First-principles data

mBJ gives Mg6ZnS7 (R-3m, No. 166) an effective mass of electrons of 0.49 mₑ.

GGA-PBEsol gives diiron trioxide (Fe2O3) (R-3c, No. 167) (+2% biaxial strain parallel to (0001)) a unit-cell edge length a of 4.806 angstrom, a c of 12.90 angstrom, a volumetric mass density of 6.166 g cm⁻³, an average nearest-neighbour interatomic distance of 1.886 angstrom, a min. Fe–1NN distance of 1.886 angstrom and a longest Fe bond length in the first coordination shell of 1.950 angstrom. When unstrained Fe2O3 (hematite, R-3c) is measured, the density is 5.25 g/cm³.

r²SCAN predicts that Li2MgMn3O8 (R-3m) (+1.2% uniaxial strain along [0001]) has a magnetic moment per atom of 0.64 μB per atom. Experimentally, Li2MgMn3O8 (P4332) has a net moment of 0.643 μB/atom (roughly, at 1.8 K, by magnetisation measurements, on a polycrystal).

SevenNet-l3i5 (machine-learned potential) gives Mg5ZnO6 (C2/m, No. 12) ((010)-plane biaxial strain: +1.5%, cell clamped out of plane) a strain energy of 4.858 meV per atom and a mean in-plane stress σ∥ (positive = tensile) of 5.210 GPa.

GGA-PBE predicts that ordered Sn0.5Ge0.5 (R-3m, No. 166) (+2% biaxial strain parallel to (0001)) has a DOS near EF (about ±0.2 eV) of 0.182 states/eV per atom and a mean carrier speed at the Fermi energy of 4.882 10⁵ m/s.

GGA-PBEsol gives Ba3ZrTi2O9 (P-3m1) (+4.5% shear strain between [0001] and [1-100]) a hole effective mass mh* harmonically averaged over directions of 1.180 mₑ, a strain energy of 9.232 meV per atom and a shear stress τ of 5.013 GPa.

GGA-PBEsol predicts that Ti2CN (R-3m, No. 166) (at a pressure of 7.5 GPa) has a DOS near EF (about ±0.2 eV) of 0.313 states/eV per atom and a mean carrier speed at the Fermi energy of 6.282 10⁵ m/s.

PBE+U gives SiZrO4 (Cmmm) an average volume per atom of 10.6 Å^3/atom. When SiZrO4 (I41/amd) is measured, the volume is 10.94 Å³/atom (diffraction).

PBE+D3(BJ) predicts that WMoSe4 (P-6m2) (+3.6% biaxial strain in the (0001) plane) has a strain energy of 33.27 meV per atom and a mean in-plane stress σ∥ (positive = tensile) of 7.167 GPa.

HSE gives ceria (ceric oxide) (Fm-3m, No. 225) (-1% biaxial strain parallel to (001)) a theoretical VBM–CBM gap of 3.63 eV. Experiment gives unstrained CeO2 (fluorite, Fm-3m) a band gap of 3.2 eV (single crystal, UV-visible absorption).

DFT-LDA gives Ga6P4SbAs (Pm, No. 6) (-1.2% biaxial strain parallel to (001)) (remark: doubtful) an effective mass of electrons of 0.08 mₑ.

GGA-PBEsol predicts that MnFePt6 (P4/mmm, No. 123) (+1.6% biaxial strain parallel to (100)) has an average volume per atom of 14.6 Å^3/atom.